Computed values

Cr [Im-3m]
functional: DFT-r2SCAN
bulk modulus: 285 GPa
measured: bulk modulus 160.2 GPa

SrSnS₃ [Amm2], pressure: 3 GPa
functional: DFT-PBE
volume: 24 Å³/atom

MnFe₂Pd₄Ni₅ [Pmm2]
functional: DFT-PBE
net magnetic moment: 1.2 μB/atom

AlB₃N₄ [Amm2]
functional: r2SCAN+rVV10
mean electron effective mass: 0.91 m_e

ZnTlGaO4 [R3m], +1% uniaxial strain along [11-20]
functional: DFT-PBE
remark: doubtful
hole mass (harmonic mean over directions): 0.517 m_e

AuCuSnBi [P3m1]
functional: DFT (LDA)
calculated band gap: 0.0 eV

B₄PN₃ [P4̄3m]
functional: DFT-PBE
bulk modulus: 278 GPa

SnBi₂Te₄, ultrathin sheet
functional: HSE06@PBE
electron affinity: 4.1 eV

D88 Zr₅Si₃
functional: DFT (LDA)
density: 6.073 g/cm³
mean distance to the nearest neighbour: 2.712 Å
lattice constant a: 7.894 Å
lattice constant c: 5.475 Å
mean distance from the Zr site to its first shell of neighbours: 2.802 Å
measured: density 5.9 g/cm³, a = 7.87, c = 5.547 Å (impurity-stabilised (C, N, B or O))

GeSi₂ [Cm], +0.75% isotropic strain within the (001) plane
functional: Tersoff (force field)
volume: 21 Å³/atom

Au₂Bi₂PNCl₂ [R3m], pressure: 1.5 GPa
functional: vdW-DF-C09
volume: 22 Å³/atom

B2 MnZn [Pm3̄m], -3.6% isotropic strain within the (001) plane
functional: DFT-PBE
volume: 14 Å³/atom
measured: unstrained MnZn (Pm-3m): volume 14.47 Å³/atom (diffraction)

ThZn₂ [P6/mmm], at the lattice parameters of ThNi₂
functional: DFT-r2SCAN
calculated band gap: 0.0 eV

ZrPt₃Se₈ [P2/m], pressure: 6 GPa
functional: GFN1-xTB (tight binding)
volume: 19 Å³/atom

Mn2FePtNi12 [Pmmm], -2% biaxial strain in the (010) plane
functional: DFT-PBEsol
lattice constant a: 3.446 Å
lattice constant b: 7.227 Å
lattice constant c: 6.941 Å
density: 10.23 g/cm³
mean distance to the nearest neighbour: 2.438 Å
shortest distance from Fe to its first shell of neighbours: 2.437 Å

PdCoSi₂ [Pmc2₁]
functional: SevenNet-l3i5 (machine-learned potential)
volume: 13 Å³/atom

AsSbSeTe₂, ultrathin sheet
functional: DFT-PBEsol
remark: doubtful
electron affinity: 4.0 eV

bcc Fe [Im-3m], +1% biaxial strain in the (001) plane
functional: DFT-PBE
volume: 12 Å³/atom
measured: unstrained Fe (Im-3m): volume 11.84 Å³/atom (diffraction)

AuAsSn2O6 [Pmm2]
functional: DFT-PBEsol
calculated band gap: 0.2 eV

ZrSn₂SiO₈ [C2/m]
functional: HSE06@PBE
calculated smallest direct gap: 3.922 eV

PdP₂ [C2/c]
functional: DFT-PBEsol
volume: 16 Å³/atom

WMoTe₄ [P6̄m2], [11̄00] axis strained uniaxially by +1.6%
functional: rVV10
remark: without LO-TO splitting
highest zone-center phonon frequency: 270 cm-1

rock-salt ZnO, +4.5% [110]/[001] shear strain
functional: HSE06@PBE
calculated smallest direct gap: 3.215 eV
measured: unstrained ZnO (hexagonal, P63mc): band gap 3.35 eV

Hf₄WSi₅ [R3̄m], pressure: 6 GPa
functional: DFT-PBEsol
change in volume: -3.886 %